{"compound": "ordered Hf₀.₂₅Zr₀.₂₅Ti₀.₅Si", "space_group": "Pm, monoclinic", "system": "superlattice with a 1 + 1 repeat", "method": "DFT-r2SCAN", "average volume per atom [A^3/atom]": 16.1}
{"compound": "antiperovskite CdCNi₃", "space_group": "Pm3̄m, cubic", "method": "MACE-MPA-0 (machine-learned potential)", "average volume per atom [A^3/atom]": 11.5}
{"compound": "Rb₂KAuO", "space_group": "P4/mmm, tetragonal", "method": "SevenNet-l3i5 (machine-learned potential)", "average volume per atom [A^3/atom]": 33.5}
{"compound": "Pb₃CdTe₂Se₂", "space_group": "Cm, monoclinic", "system": "superlattice with a 1 + 1 repeat", "method": "DFT (LDA)", "average volume per atom [A^3/atom]": 28.1}
{"compound": "Ni₄GaGeAl₂", "space_group": "P4/mmm, tetragonal", "system": "superlattice with a 2 + 2 repeat", "method": "DFT-PBE", "average volume per atom [A^3/atom]": 12.3}
{"compound": "TiNbRu₄Al₂", "space_group": "P4/mmm, tetragonal", "system": "superlattice with a 1 + 1 repeat", "method": "SevenNet-0 (machine-learned potential)", "average volume per atom [A^3/atom]": 14.5}
{"compound": "ZrTiSiGe", "space_group": "Pm", "method": "PET-OMAD-S (machine-learned potential)", "average volume per atom [A^3/atom]": 16.4}
{"compound": "Cd2Hg2Zn2Se3S3", "space_group": "Pc", "system": "2 + 2 superlattice", "method": "Stillinger-Weber (force field)", "average volume per atom [A^3/atom]": 24.6}
{"compound": "PtPdGe₂", "space_group": "Pmn2₁, orthorhombic", "method": "SevenNet-l3i5 (machine-learned potential)", "average volume per atom [A^3/atom]": 16.8}
{"compound": "ordered RbLiSe₀.₅S₀.₅", "space_group": "Pmm2, orthorhombic", "system": "superlattice with a 3 + 3 repeat", "method": "DFT-PBEsol", "average volume per atom [A^3/atom]": 24.4}
{"compound": "Mg2Cu4SnSi", "space_group": "P-3m1", "system": "2 + 2 superlattice", "method": "DFT-PBE", "average volume per atom [A^3/atom]": 15.8}
{"compound": "Cd3HgS2Te2", "space_group": "P3m1", "method": "DFT (LDA)", "average volume per atom [A^3/atom]": 28.9}
{"compound": "ordered W₀.₅Mo₀.₅SeS", "space_group": "P3m1, trigonal", "system": "superlattice with a 4 + 4 repeat", "method": "SevenNet-0+D3(BJ) (machine-learned potential)", "average volume per atom [A^3/atom]": 18.7}
{"compound": "MoAlN2", "space_group": "P3m1", "method": "SevenNet-l3i5 (machine-learned potential)", "average volume per atom [A^3/atom]": 11.5}
{"compound": "ordered Ba₀.₅Sr₀.₅TiO₃", "space_group": "P4/mmm, tetragonal", "system": "superlattice with a 1 + 1 repeat", "method": "rigid-ion Morse (force field)", "average volume per atom [A^3/atom]": 12.4}
{"compound": "Bi2AlRuO6", "space_group": "R3", "system": "2 + 2 superlattice", "method": "MACE-MPA-0 (machine-learned potential)", "average volume per atom [A^3/atom]": 12.2}
{"compound": "Ag (metallic silver)", "method": "EAM (force field)", "average volume per atom [A^3/atom]": 17.1, "experiment": "volume = 17.05 Å³/atom (293 K, diffraction)"}
{"compound": "InGaSbBi", "space_group": "P3m1, trigonal", "system": "superlattice with a 3 + 3 repeat", "method": "PET-MAD-S 1.6 (machine-learned potential)", "average volume per atom [A^3/atom]": 33.6}
{"compound": "Al2NP", "space_group": "P3m1", "method": "PET-MAD-S 1.6 (machine-learned potential)", "average volume per atom [A^3/atom]": 14.9}
{"compound": "ordered GaAs₀.₅P₀.₅", "space_group": "P2/m, monoclinic", "system": "superlattice with a 1 + 1 repeat", "method": "GFN1-xTB (tight binding)", "average volume per atom [A^3/atom]": 24.4}
{"compound": "HfZrW2N4", "space_group": "P-6m2", "system": "2 + 2 superlattice", "method": "MACE-MPA-0 (machine-learned potential)", "average volume per atom [A^3/atom]": 11.0}
{"compound": "D0a MoNi₃", "method": "AM05", "average volume per atom [A^3/atom]": 11.3, "experiment": "volume = 11.90 Å³/atom (diffraction)"}
{"compound": "HfZnCd", "space_group": "Imma, orthorhombic", "system": "superlattice with a 1 + 1 repeat", "method": "DFT-PBEsol", "average volume per atom [A^3/atom]": 18.0}
{"compound": "HfZrTaNbS8", "space_group": "Pm", "system": "2 + 2 superlattice", "method": "PBE+D3(BJ)", "average volume per atom [A^3/atom]": 19.8}
{"compound": "LaScTaNbO₈", "space_group": "I4̄, tetragonal", "system": "superlattice with a 1 + 1 repeat", "method": "DFT-PBEsol", "average volume per atom [A^3/atom]": 12.2}
{"compound": "Al3Ga3P4As2", "space_group": "Cm", "system": "2 + 2 superlattice", "method": "DFT-PBEsol", "average volume per atom [A^3/atom]": 21.1}
{"compound": "Sb₃AlAs₂P₂", "space_group": "Pmm2, orthorhombic", "system": "superlattice with a 1 + 1 repeat", "method": "MACE-MPA-0 (machine-learned potential)", "average volume per atom [A^3/atom]": 24.6}
{"compound": "CsTaS₃", "space_group": "P6₃mc, hexagonal", "method": "PET-OMat-S (machine-learned potential)", "average volume per atom [A^3/atom]": 30.1}
{"compound": "ordered Ta₀.₅Nb₀.₅N", "space_group": "Pmm2, orthorhombic", "method": "DFT-r2SCAN", "average volume per atom [A^3/atom]": 10.8}
{"compound": "YAgMg", "space_group": "P6₃/mmc, hexagonal", "method": "DFT-PBE", "average volume per atom [A^3/atom]": 23.3, "experiment": "YAgMg (P-62m): volume = 23.37 Å³/atom (diffraction)"}
{"compound": "CrMo", "space_group": "Cmmm, orthorhombic", "system": "superlattice with a 1 + 1 repeat", "method": "DFT-PBEsol", "average volume per atom [A^3/atom]": 13.4}
{"compound": "Y₂InN₃", "space_group": "Immm, orthorhombic", "method": "SevenNet-l3i5 (machine-learned potential)", "average volume per atom [A^3/atom]": 14.3}